CdZnTe2 [P3m1, no. 156], (0001) in-plane biaxial strain of -0.75% | bond-order (force field) (remark: without LO-TO splitting) | maximum zone-center phonon frequency (no LO-TO splitting) 227 cm⁻¹
Os [P63/mmc], +3% biaxial strain in the (11-20) plane | DFT-LDA (remark: without LO-TO splitting) | maximum zone-center phonon frequency (no LO-TO splitting) 179 cm⁻¹
chalcopyrite CdSiAs2 [I-42d] | GGA-PBEsol (remark: without LO-TO splitting) | maximum zone-center phonon frequency (no LO-TO splitting) 381 cm⁻¹
wurtzite ZnS, (0001) in-plane biaxial strain of -1% | GGA-PBE (remark: without LO-TO splitting) | maximum zone-center phonon frequency (no LO-TO splitting) 325 cm⁻¹; vs expt.: unstrained ZnS (F-43m): highest zone-centre phonon 277 cm⁻¹ (Raman scattering at room temperature)
Zn3CdF8 [Pm-3m, no. 221] | PBE+D3 (remark: without LO-TO splitting) | maximum zone-center phonon frequency (no LO-TO splitting) 461 cm⁻¹
fluorite-type CoSi2, at a pressure of 5 GPa | r2SCAN meta-GGA (remark: without LO-TO splitting) | maximum zone-center phonon frequency (no LO-TO splitting) 367 cm⁻¹
CdGeNBi [P3m1] | PET-OMat-S (machine-learned potential) (remark: without LO-TO splitting) | maximum zone-center phonon frequency (no LO-TO splitting) 581 cm⁻¹
CSi3O8 [Cmmm, no. 65] | MACE-MPA-0 (machine-learned potential) (remark: without LO-TO splitting) | maximum zone-center phonon frequency (no LO-TO splitting) 937 cm⁻¹
InAuSb2 [P3m1, no. 156] | revPBE (remark: without LO-TO splitting) | maximum zone-center phonon frequency (no LO-TO splitting) 154 cm⁻¹
1T-HfS2 [P-3m1], +1.12% shear strain between [1-100] and [0001] | PBE+D3(BJ) (remark: without LO-TO splitting) | maximum zone-center phonon frequency (no LO-TO splitting) 333 cm⁻¹; vs expt.: unstrained HfS2 (P-3m1): highest zone-centre phonon 338 cm⁻¹ (Raman at room temperature)
Ge2Si [C2/m, no. 12], at a pressure of 4 GPa | DFT-LDA (remark: without LO-TO splitting) | maximum zone-center phonon frequency (no LO-TO splitting) 497 cm⁻¹
B19′ NiTi | GGA-PBE (remark: without LO-TO splitting) | maximum zone-center phonon frequency (no LO-TO splitting) 241 cm⁻¹
orthorhombic SiSe2 [Ibam], +1.5% biaxial strain in the (001) plane, other dimensions held | r²SCAN+D3(BJ) (remark: without LO-TO splitting) | maximum zone-center phonon frequency (no LO-TO splitting) 508 cm⁻¹; vs expt.: unstrained SiSe2 (bulk chain structure of edge-sharing tetrahedra, Ibam): highest zone-centre phonon 515 cm⁻¹ (Raman)
CaI2 [Pnnm, no. 58], uniaxial strain ε = +1.6% along [010] | r2SCAN meta-GGA (remark: without LO-TO splitting) | maximum zone-center phonon frequency (no LO-TO splitting) 189 cm⁻¹
In3GaP4 [Cm, no. 8], lattice fixed to that of In3GaAs4 | PET-OMat-S (machine-learned potential) (remark: without LO-TO splitting) | maximum zone-center phonon frequency (no LO-TO splitting) 286 cm⁻¹
BiGaPSb [Pmm2] | GGA-PBEsol (remark: without LO-TO splitting) | maximum zone-center phonon frequency (no LO-TO splitting) 282 cm⁻¹